First-principles data

Q: What does DFT-PBE give for NaCl-type LiH (uniaxial strain ε = +2% along [111])?
A: The volume is 8.2 Å³ per atom.
Measurements on unstrained LiH (Fm-3m) find a volume of 8.16 Å³/atom (diffraction).